Crystal & Symmetry & Case & Functional & Remark & Formation energy per atom [eV atom⁻¹] & lab value \\
\hline
Ba$_5$Cr$_2$BiO$_{10}$ & I4/mmm & - & PBE+U & - & -2.58 & - \\
HfSn2GeO8 & Cm & - & SevenNet-0 (machine-learned potential) & - & -2.07 & - \\
ordered Ge$_{0.75}$Sn$_{0.25}$Te & P4/mmm & - & r²SCAN & - & -0.04 & - \\
Na$_2$Bi$_2$S$_3$Se & Imm2 & - & GGA-PBE & - & -0.71 & - \\
TaNbBi2 & Pc & - & LAK & doubtful: it includes the strain energy of another functional's geometry & 0.64 & - \\
ordered Hg$_{0.5}$Zn$_{0.5}$S & P4/mmm & - & GGA-PBEsol & - & -0.23 & - \\
CaFe4O7 & C2/c & - & PBE+U & - & -1.97 & - \\
Rb$_2$NaScF$_6$ & Fm-3m & - & SevenNet-l3i5 (machine-learned potential) & - & -3.37 & - \\
24R-silicon carbide & - & - & PBE+rVV10L & doubtful: it includes the strain energy of another functional's geometry & -0.27 & SiC (cubic, beta, F-43m): formation enthalpy -65.3 kJ/mol (298.15 K) \\
Na2WS4 & Fd-3m & - & GGA-PBE & - & -0.80 & - \\
Li$_5$CrFe$_4$O$_{10}$ & R-3m & - & PBE+U & - & -2.05 & - \\
RbVFeF$_7$ & Cmcm & - & PBE+U & - & -2.93 & - \\
barium cuprate & Cmcm & - & r2SCAN+rVV10 & doubtful: it includes the strain energy of another functional's geometry & -1.93 & - \\
Hf3Si3N8 & P-6 & - & GGA-PBE & doubtful & -1.06 & - \\
CrTiCN & P4/mmm & - & GGA-PBEsol & - & -0.84 & - \\
NaScZn4N4 & P2/m & - & PET-OMat-S (machine-learned potential) & - & -0.33 & - \\
ordered Cd$_{0.5}$Zn$_{0.5}$Se & P3m1 & - & PET-OMAD-S (machine-learned potential) & - & -0.59 & - \\
MoReSe$_4$ & P-6m2 & - & revPBE & doubtful: it includes the strain energy of another functional's geometry & -0.30 & - \\
beta-silicon nitride & - & initialized in the P63/m phase & PBE+D3 & doubtful: it includes the strain energy of another functional's geometry & -1.26 & formation enthalpy -828 kJ/mol (powder, 298.15 K, fluorine combustion calorimetry) \\
Ti$_7$NiSi$_8$ & Pm & - & SevenNet-l3i5 (machine-learned potential) & - & -0.70 & - \\
PbSi$_2$N$_4$ & Pm & - & GGA-PBEsol & doubtful: it includes the strain energy of another functional's geometry & -0.23 & - \\
Cu3ZnO4 & Imm2 & - & GGA-PBE & - & -0.65 & - \\
CsN$_2$ & I4/mmm & - & PBEsol+D3(BJ) & - & -0.31 & - \\
pyrochlore Tl$_2$Mn$_2$O$_7$ & - & - & PBE+U & - & -1.49 & - \\
spinel germanium nitride & - & - & DFT-LDA & doubtful: it includes the strain energy of another functional's geometry & -0.31 & Ge3N4 (phase not stated): formation enthalpy -61.9 kJ/mol (298 K) \\
ordered In$_{0.2}$Sc$_{0.8}$N & I4/m & - & r²SCAN & - & -1.72 & - \\
TiFe$_3$B$_4$ & Pm & - & MACE-MPA-0 (machine-learned potential) & - & -0.49 & - \\
RuCu$_2$Al & F-43m & - & GGA-PBE & - & -0.15 & - \\
MgSnN2 & P3m1 & - & GGA-PBE & - & -0.21 & - \\
Fe$_5$Co$_6$Pt$_2$Ni & P4mm & - & PET-OMat-S (machine-learned potential) & - & -0.06 & - \\
MoRu & P-6m2 & - & PET-MAD-S 1.6 (machine-learned potential) & - & 0.08 & - \\
LaLuAl$_2$O$_6$ & P2$_1$/c & - & SevenNet-l3i5 (machine-learned potential) & - & -3.14 & - \\